rhombohedral CdZn5S4Te2 [#146]; vdW-DF-cx; V/N 23 Å^3/atom
rhombohedral TiTa5Ge3 [#146], +0.8% biaxial strain in the (0001) plane; LDA; density of states within about 0.2 eV of the Fermi energy 0.469 states/eV per atom
tetragonal GdPtPO [#129]; GGA-PBEsol; V/N 16 Å^3/atom
hexagonal SrAgSn [#187]; r2SCAN+D3(BJ)-ATM; density of states within about 0.2 eV of the Fermi energy 0.237 states/eV per atom
trigonal Mn5Pd [#164]; GGA-PBEsol (remark: doubtful); density of states within about 0.2 eV of the Fermi energy 1.365 states/eV per atom
rutile MgF2 [P42/mnm], +2% biaxial strain in the (110) plane; GGA-PBEsol; computed lowest direct bandgap 6.662 eV; vs measured: unstrained MgF2 (P42/mnm): band gap = 12.4 eV (reflectance)
monoclinic Ag3AsO4 [#15]; WC (remark: doubtful: the gap is so narrow that the bands may be crossed or inverted); computed bandgap 0.0 eV; vs measured: Ag3AsO4 (P-43n): band gap = 1.6 eV (powder)
orthorhombic ZrTiO4 [#47], -1.2% uniaxial strain along [010]; LDA; computed lowest direct bandgap 1.774 eV; vs measured: unstrained ZrTiO4 (alloy, Pbcn): band gap = 3.65 eV (diffuse reflectance at room temperature)
tetragonal TaTiNi2 [#123]; GGA-PBEsol; V/N 14 Å^3/atom
rhombohedral Mg2GaAl3O8 [#160], -2.4% biaxial strain in the (10-10) plane; evGW0@r2SCAN; computed lowest direct bandgap 7.177 eV
cubic BaCaTaNbO6 [#216], +2% uniaxial strain along [001]; MACE-MPA-0 (machine-learned potential); V/N 14 Å^3/atom
hexagonal YI3 [#176]; HISS; V/N 47 Å^3/atom; vs measured: YI3 (R-3): volume = 42.23 Å³/atom (293 K, diffraction)
Li2MnCl4 [I-4], spins 120° spiral; HSE; highest spin magnetic moment among all atomic sites 4.511 Bohr magnetons; ΔE vs. the calculation with initially parallel spins -0.661 meV per Mn atom
hexagonal Cd3PdGa3Sn2 [#189], on the lattice of Mg3PdGa3Sn2; mBEEF (remark: doubtful); density of states within about 0.2 eV of the Fermi energy 0.424 states/eV per atom
cubic Ni3Sn [#225], at 8 GPa; LDA; density of states within about 0.2 eV of the Fermi energy 0.663 states/eV per atom; ⟨vF⟩ 4.864 10⁵ m/s
tetragonal MgSn2O3 [#99]; r2SCAN+D3(BJ); V/N 17 Å^3/atom
NaV2S2O [P4/mmm]; r²SCAN; V/N 17 Å^3/atom
orthorhombic Fe2Co4Si3Ge [#25], +1% uniaxial strain along [001]; r²SCAN; density of states within about 0.2 eV of the Fermi energy 0.593 states/eV per atom; spin polarisation of the electronic states near the Fermi level -26.11 %; highest spin magnetic moment among all atomic sites 2.568 Bohr magnetons
rhombohedral Mo3Ru3Ga2 [#160]; PET-MAD-S 1.6 (machine-learned potential) (remark: without LO-TO splitting); maximum zone-center phonon frequency (no LO-TO splitting) 249 cm⁻¹
Zr2C [P-3m1], on the lattice of Ti2C; r²SCAN; bulk modulus 247 GPa
triclinic WSBr4 [#2], at 1 GPa; rev-vdW-DF2 (remark: doubtful); mh* (harmonic average over directions) 1.326 mₑ
hexagonal Sb3S3O [#176]; GGA-PBEsol; ΔHf -0.4 eV atom⁻¹
triclinic C8H16N2O8S2 [#2]; DD-r2SCANH; computed lowest direct bandgap 6.872 eV
orthorhombic CoCd2 [#70]; GGA-PBEsol; V/N 17 Å^3/atom
211 MAX phase Nb2AlC; SevenNet-0 (machine-learned potential); ΔHf -0.6 eV atom⁻¹
monoclinic Mg4CdZnS6 [#10]; GGA-PBEsol; V/N 18 Å^3/atom
orthorhombic K2AgCl [#63]; LDA; V/N 30 Å^3/atom
orthorhombic In2Au4SbBi [#22]; GGA-PBEsol; density 12.13 g/cm^3; ⟨dNN⟩ 2.805 angstrom
tetragonal FeIr4In3 [#123]; GGA-PBEsol; net magnetization 0.5 μ_B/atom
tetragonal NbCo3 [#139]; LDA; computed bandgap 0.0 eV
InGaSe2 [P3m1]; TASK; electron effective mass 0.19 mₑ
tetragonal Y2W [#139]; r²SCAN; ΔHf 0.5 eV atom⁻¹